First-principles data

- La1 Mg8 Zn4 in I4/mmm, neutral Zn on the La site (Zn_La), 52 atoms per supercell, pure elements as reference: PBEsol (remark: doubtful) formation energy 2.56 eV
- NbSe2 in P63/mmc, Hf substituting for Nb (site 1 of 2), 1 in 12: rVV10 density of states within about 0.4 eV of the Fermi level 0.635 states/eV per atom
- C7 Ta4 Zr3 in P-1, neutral vacancy on the Zr sublattice (V_Zr) (site 2 of 2), 42 atoms per supercell: r2SCAN density of states within about 0.4 eV of the Fermi level 0.258 states/eV per atom
- Al2 N2 Ti3 V1(11-20) in P3m1, t_film = 4.4 Å: HSE06 density of states within about 0.2 eV of the Fermi level 0.306 states/eV per atom
- Sr4Mg3 in I4/mmm, (110) surface, 8.6 Å film: r2SCAN+D3(BJ)-ATM+SOC work function 2.69 eV
- Nb5Te4 in I4/m, Ge substituting for Nb (12-fold site), 1 in 15: r2SCAN (remark: doubtful: the cells may differ in a second way, such as a distortion that only some of them made, so their differences needn't come from the stated change) lattice constant a 10.48 Å, lattice constant c 3.925 Å, mean distance from the doped site to its 12 nearest neighbours 2.869 Å, change in volume per atom 7.836 %
- BaLa3In2 in Pmc21, Pb substituting for In (10-fold site), 1 in 8: WC (remark: doubtful: it includes the strain energy of another functional's geometry) substitution energy -0.39 eV
- Ga2 O1 Ti6(111) in Fm-3m, t_film = 18.5 Å: SG4 (remark: doubtful: it includes the strain energy of another functional's geometry) surface energy 2.46 J/m²
- Hf1 O4 Sn1 in Cmmm, neutral O self-interstitial (O_i), 48 atoms per supercell, pure elements as reference: OFR2 (remark: doubtful: it includes the strain energy of another functional's geometry) formation energy 1.53 eV
- ThCr2Si2-type TbFe2Ge2 in I4/mmm, (100) surface, 5.9 Å film: HSEsol calculated band gap 0.00 eV
- Au2 C1 Ti2(10-11) in R-3m, t_film = 10.5 Å: HSE06 work function 3.74 eV
- HfZrNb2Sn2 in I4mm: PET-OMat-S (machine-learned potential) elastic constant C44 32.83 GPa, Poisson's ratio (Hill average) 0.361
- Hf3 O4 Zr9 in R32, substitutional P impurity at the O site (P_O) (next to 3 Hf and 3 Zr), on 1 of 8 sublattice sites: PBEsol substitution energy 3.80 eV
- chalcopyrite AgGaSe2 in I-42d, substitutional Ge impurity at the Se site (Ge_Se), with 25% germanium: DSH calculated widest gap near the Fermi level 1.006 eV, calculated gap between filled and empty levels 1.006 eV [experiment: undoped AgGaSe2 (I-42d): band gap = 1.79 eV]
- BaMoFeP2 in I-4m2, (100) surface, 7.7 Å film: PBEsol density of states within about 0.2 eV of the Fermi level 0.762 states/eV per atom, spin polarisation near the Fermi level -2.60 %, largest spin moment on one atom 1.940 μB
- SrHSBr in P63mc: rev-vdW-DF2 calculated smallest direct gap 3.801 eV